| Compound | Space group | System | Method | Remark | Highest phonon wavenumber at q = 0 (without LO–TO splitting) [cm-1] | experiment |
|---|---|---|---|---|---|---|
| CoAuIn | Imma, orthorhombic | - | PET-OMat-S (machine-learned potential) | without LO-TO splitting | 245 | - |
| Ru<sub>2</sub>NiAl<sub>3</sub> | P-3m1, trigonal | at 2.5 GPa | HSE12s | without LO-TO splitting | 373 | - |
| Ba2Ir2CoRhB4 | C222 | - | DFT (r2SCAN) | without LO-TO splitting | 730 | - |
| ordered ZnS<sub>0.4</sub>Se<sub>0.2</sub>Te<sub>0.4</sub> | R3m, rhombohedral | under uniaxial strain of +0.5% in the [1-100] direction | MACE-MPA-0+D3(BJ) (machine-learned potential) | without LO-TO splitting | 312 | - |
| BaZrO<sub>3</sub> | I4/mcm, tetragonal | - | DFT (r2SCAN) | doubtful; without LO-TO splitting | 800 | BaZrO3 (cubic perovskite, Pm-3m): highest zone-centre phonon = 516 cm⁻¹ (single crystal, infrared reflectivity with Kramers-Kronig analysis) |
| Hf2TaIn | P4/mmm | - | DFT-PBEsol | without LO-TO splitting | 163 | - |
| TiV2MoS6 | R3 | - | DFT (r2SCAN) | without LO-TO splitting | 421 | - |
| TiNbRu<sub>2</sub> | P4/mmm, tetragonal | under +2.4% shear between [100] and [001] | DFT-PBEsol | without LO-TO splitting | 258 | - |
| Cs2AuH | R-3m | - | WC | without LO-TO splitting | 529 | - |
| PdNi2InSb | P3m1 | at 10 GPa | DFT-PBEsol | without LO-TO splitting | 306 | - |
| tetragonal BaTiO3 | P4mm | -2.4% biaxial strain in the (110) plane, other dimensions held | SOGGA | without LO-TO splitting | 514 | unstrained BaTiO3 (tetragonal perovskite, P4mm): highest zone-centre phonon = 520 cm⁻¹ (powder, 300 K, Raman spectroscopy) |
| Pt<sub>6</sub>Zn<sub>2</sub>N | P4/mmm, tetragonal | - | DFT-PBEsol | without LO-TO splitting | 477 | - |
| fluorite-type PtSn<sub>2</sub> | - | (110) plane strained biaxially by -1.2% | hybrid DFT (HSE06) | without LO-TO splitting | 153 | - |
| GeTe<sub>2</sub> | P2<sub>1</sub>/c, monoclinic | - | DFT (LDA) | without LO-TO splitting | 225 | - |
| YbRu<sub>2</sub>Si<sub>2</sub> | I4/mmm, tetragonal | - | DFT-PBEsol | without LO-TO splitting | 405 | - |
| ordered Cd<sub>0.8</sub>Hg<sub>0.2</sub>Te | R3m, rhombohedral | under +4.5% shear between [11-20] and [0001] | DFT-PBEsol | without LO-TO splitting | 157 | - |